r2SCAN predicts that intermetallic LiHg (No. 225) has a formation energy from the elements of -0.20 eV atom⁻¹. As measured, LiHg (Pm-3m) has a formation enthalpy of -87 kJ/mol (291 K, thermochemical data quoted from Bichowsky and Rossini). r2SCAN predicts that K<sub>2</sub>Ag(CN)<sub>2</sub> (No. 139) has a formation energy from the elements of -0.10 eV atom⁻¹. r2SCAN predicts that Ba<sub>2</sub>BiAt (No. 166) has a formation energy from the elements of -1.50 eV atom⁻¹. PBE predicts that Mo<sub>4</sub>CrB<sub>14</sub> (molybdenum chromium boride) (No. 166) (nonmagnetic calculation) has a formation energy from the elements of -0.30 eV atom⁻¹. r2SCAN predicts that Gd<sub>4</sub>O<sub>5</sub>Se (No. 164) has a ρ<sub>calc</sub> of 8.17 g/cm³, a ΔE vs. competing phases of 27 meV atom⁻¹ and a cohesive energy (E<sub>coh</sub>) of 6.78 eV atom⁻¹. r2SCAN predicts that Ba<sub>3</sub>Bi<sub>3</sub>CrO<sub>3</sub> (barium bismuth chromium oxide) (No. 194) has a maximum local magnetic moment of 2.22 μB, a volume magnetization μ<sub>0M</sub> of 0.00 T, a Fermi-level spin polarization magnitude of 0.0 % and an E(lowest non-FM order) − E(FM) of -346 meV per magnetic atom. HSE06 predicts that NaTl<sub>2</sub>AlF<sub>6</sub> (sodium thallium aluminum fluoride) (No. 225) has a cell volume per atom of 14.9 Å³ per atom. r²SCAN+U gives Ca<sub>2</sub>Mn<sub>3</sub>O<sub>8</sub> (calcium manganese oxide) (No. 12) a volume expansion upon Li insertion of 5.0 %, an average Li intercalation voltage of 2.45 V, an average binding energy E<sub>b</sub> of Li in the voids of the host lattice of 2.45 eV atom⁻¹, a decomposition energy after filling with lithium (negative if stable) of 11 meV atom⁻¹ and an average voltage V<sub>ave</sub> on Li uptake of 2.45 V. HSE06 predicts that LiGe2N3 (Cmc21) has a calculated bandgap energy of 4.38 eV. In experiments on it, the band gap is 4.16 eV. PBE gives CeHg3Cd2Zn (Fmm2) a maximum local magnetic moment of 1.05 μB, a volume magnetization μ<sub>0M</sub> of 0.00 T, a Fermi-level spin polarization magnitude of 0.0 % and an E(lowest non-FM order) − E(FM) of -17 meV per magnetic atom. r²SCAN+rVV10 gives HgCdTe<sub>2</sub> (mercury cadmium telluride) (No. 26) a formation energy from the elements of -0.33 eV atom⁻¹. r²SCAN+D4 gives HfMoO<sub>4</sub>(SeO<sub>3</sub>) (No. 143) a ρ<sub>calc</sub> of 4.44 g/cm³ and a ΔE vs. competing phases of 38 meV atom⁻¹. PBE linear response, mean field predicts that MnNiAs (F-43m) (transition: Curie) has a Curie temperature T<sub>C</sub> in the mean-field approximation (linear-response method) of 1263 K. r2SCAN gives MoCoSi (molybdenum cobalt silicide) (No. 62) a formation energy from the elements of -0.41 eV atom⁻¹. PBEsol against the same structure gives LiF (P42/mnm) (compare: structure) a PBEsol energy relative to the lower-energy structure in its trial report of 30 meV atom⁻¹. r²SCAN+rVV10 gives YCuS2 (Pnma) a formation energy from the elements of -1.61 eV atom⁻¹.